According to DFT-r2SCAN, rhombohedral In4AuSb5 (space group R-3m) (remark: doubtful) has a density of states within about 0.2 eV of the Fermi energy of 0.503 states/eV per atom.
At the DFT-PBEsol level, orthorhombic LiHSe (space group Pmc21) (remark: without LO-TO splitting) shows a highest-frequency Γ mode without LO–TO splitting of 2311 cm^-1.
According to vdW-DF-cx, hexagonal MgCdZnSe3 (space group P63mc) (at 6 GPa) has a m_e* of 0.12 m₀.
At the DFT-r2SCAN level, monoclinic Ag2CO3 (space group P21/m) (uniaxial [001] strain of +2%) shows a volume per atom of 12.6 Å^3/atom. Experiment gives unstrained Ag2CO3 (P21/m) a volume of 12.57 Å³/atom (diffraction).